According to PBE+U, LiFeCrF6 [C2/c, No. 15] has an enthalpy of formation of -2.95 eV atom⁻¹.
At the GGA-PBEsol level, Cs2BaCd2S4 [C2/m, No. 12] shows an enthalpy of formation of -1.20 eV atom⁻¹.
At the r2SCAN+rVV10 level, HgCN2 [P2_1/c, No. 14] (-1% biaxial strain in the (001) plane) shows a maximum distance from Hg to its first-shell neighbors of 2.115 Å.
At the PBEsol+SOC level, Cs4IrS4 [C2/m, No. 12] (remark: not the ground state) shows a maximum local spin moment of 1.215 Bohr magnetons and a max. abs. orbital moment on a single atom of 0.303 Bohr magnetons.
At the SevenNet-l3i5 (machine-learned potential) level, BaSr3Zr4O12 [P-42m, No. 111] shows an enthalpy of formation of -3.23 eV atom⁻¹.
According to rVV10, As3SeS2Cl3 [P1, No. 1] (P1 order with 40% unlike pairs) has a DOS near E_F (about ±0.4 eV) of 0.299 states/eV per atom and a total energy with respect to the R3-ordered phase of 74.00 meV per atom.
According to r²SCAN, Cs2K2CdAsP [R-3m, No. 166] (R-3m order with 100% unlike pairs) has an electron effective mass m* of 0.30 m0.
According to vdW-DF-cx, HfZr2S3Se3 [R3] has an atomic volume of 23.4 A^3/atom.
According to HSE, LuSeH [P-6m2, No. 187] has an onset energy of strong light absorption (abs. coeff. 10/μm) of 3.855 eV, a reflectance (589 nm) of 23.76 %, a real part of the complex refractive index at 589 nm of 2.902, an Im(ñ) at 589 nm of 0.000, a real part of the complex refractive index at 193 nm of 2.669 and an Im(ñ) at 193 nm of 2.387.
In the lab, Mo6Co7 (R-3m) at ambient pressure shows a volume of 12.90 Å³/atom (diffraction). At the MACE-MPA-0 (machine-learned potential) level, Mo6Co7 [R-3m] (at 1.5 GPa) shows an atomic volume of 12.5 A^3/atom.
At the BLYP level, Lu4Pd5In [P4/mmm, No. 123] (on the lattice of Sc4Pd5In) shows a DOS near E_F (about ±0.2 eV) of 0.532 states/eV per atom.
According to AM05, ScPd2Ga4 [R-3m, No. 166] (+2% uniaxial strain along [11-20]) has a DOS near E_F (about ±0.2 eV) of 0.345 states/eV per atom.
According to r2SCAN+SOC, Y4BSeS2 [Cmmm, No. 65] has a DOS near E_F (about ±0.4 eV) of 0.269 states/eV per atom.
At the AK13 level, Mg4ZnS5 [R3m] (+1.5% uniaxial strain along [11-20]) shows a calculated lowest direct bandgap of 4.077 eV.
At the SevenNet-0+D3(BJ) (machine-learned potential) level, Cd2Al2SiGeO8F2 [C2] shows an enthalpy of formation of -2.44 eV atom⁻¹.
Measurements on BaCu2SnS4 (trigonal, P31) at ambient pressure find a band gap of 1.96 eV. According to WC, BaCu2SnS4 [I222] (at 2 GPa) has a calculated lowest direct bandgap of 0.824 eV.